Simulation summary

Calculations on Cs2 F24 K6 Rb6 Si4 Te3 (space group I-4m2) with DFT-r2SCAN yield a bulk elastic modulus of 18 GPa.

Calculations on As5 Be1 Ga4 Li1 (space group I-4) with DFT-r2SCAN yield a bulk elastic modulus of 70 GPa.

Calculations on C1 Cu1 Ni1 (space group P-3m1) with DFT-r2SCAN yield a bulk elastic modulus of 206 GPa.

With DFT-r2SCAN, we obtain for C1 Lu2 N2 O2 (space group P-3m1) a bulk elastic modulus of 141 GPa.

With r2SCAN+rVV10, we obtain for Cl3 K1 Sn1 (space group Pnma) a bulk elastic modulus of 23 GPa.

With DFT-r2SCAN, we obtain for delafossite CuAlO2 (space group R-3m) a bulk elastic modulus of 188 GPa. Experiment gives CuAlO2 (R-3m) a bulk modulus of 200 GPa (high-pressure X-ray diffraction).

Calculations on Ag2 Hg1 S1 Se3 Si1 (space group Cm) with r2SCAN+rVV10 yield a bulk elastic modulus of 46 GPa.

Calculations on Ge1 O24 V5 Y6 (space group P-1) with r2SCAN+U yield a bulk elastic modulus of 139 GPa.

With r2SCAN+rVV10, we obtain for Ba1 Mo1 Se32 Sn30 (space group P1) a bulk elastic modulus of 31 GPa.

With r2SCAN+U+rVV10, we obtain for Bi3FeO7 (space group P21) a bulk elastic modulus of 112 GPa.

With DFT-r2SCAN, we obtain for In2 O5 Si1 (space group P-1) a bulk elastic modulus of 133 GPa.

With DFT-r2SCAN, we obtain for Cu1 Ge1 Zr1 (space group Pnma) a bulk elastic modulus of 146 GPa.

Calculations on Sc6Pd16Ge7 (space group Fm-3m) with DFT-r2SCAN yield a bulk elastic modulus of 145 GPa.

With DFT-r2SCAN, we obtain for Ni2GeSi (space group Pmc21) a bulk elastic modulus of 164 GPa.

With DFT (LDA), we obtain for LiCu2P (space group P-3m1) a bulk elastic modulus of 96 GPa.

With r2SCAN+rVV10, we obtain for Be1 Hg1 Te6 Zn4 (space group P-421m) a bulk elastic modulus of 52 GPa.

With r2SCAN+rVV10, we obtain for Cs1 Li2 O4 Si1 Tl1 (space group Ima2) a bulk elastic modulus of 56 GPa.

Calculations on Be3 N4 W1 (space group P-43m) with r2SCAN+rVV10 yield a bulk elastic modulus of 201 GPa.

Calculations on L12 Pt3In with DFT-r2SCAN yield a bulk elastic modulus of 220 GPa.

Calculations on AlB2-type NbB2 (space group P6/mmm) with DFT-r2SCAN yield a bulk elastic modulus of 297 GPa.

Calculations on Al3 Ba4 N2 O18 Si1 Sr3 Y5 (space group Pm) with DFT-r2SCAN yield a bulk elastic modulus of 119 GPa.

With DFT-r2SCAN, we obtain for Sc1 Sn2 (space group P6222) a bulk elastic modulus of 72 GPa.

Calculations on Pb2InTe2I (space group Cmcm) with r2SCAN+rVV10 yield a bulk elastic modulus of 24 GPa.

Calculations on ordered NiGa0.75Al0.25 (space group Im-3m) with DFT-PBEsol yield a bulk elastic modulus of 177 GPa.

Calculations on Cs1 In1 O2 (space group Pna21) with DFT-r2SCAN yield a bulk elastic modulus of 47 GPa.

Calculations on Ca1 Mn2 O4 (space group Pnma) with r2SCAN+U yield a bulk elastic modulus of 137 GPa.

Calculations on Al1 N2 Ta1 (space group P63/mmc) with DFT-r2SCAN yield a bulk elastic modulus of 321 GPa.

Calculations on Pb1 S1 (space group P21/c) with r2SCAN+rVV10 yield a bulk elastic modulus of 39 GPa. In experiments on Pb1 S1 (alpha, rock salt (B1), Fm-3m), the bulk modulus is 51 GPa (angle-dispersive powder XRD in DAC).

With DFT-r2SCAN, we obtain for B1 C16 Ga15 V48 (space group Pmm2) a bulk elastic modulus of 199 GPa.

With DFT-r2SCAN, we obtain for Cu2 Mo4 O13 (space group P-1) a bulk elastic modulus of 41 GPa.

With DFT-r2SCAN, we obtain for Y3Th2Sn3 (space group P63/mcm) a bulk elastic modulus of 69 GPa.

With DFT-r2SCAN, we obtain for As2 Cl9 Rb3 (space group P63/mmc) a bulk elastic modulus of 15 GPa.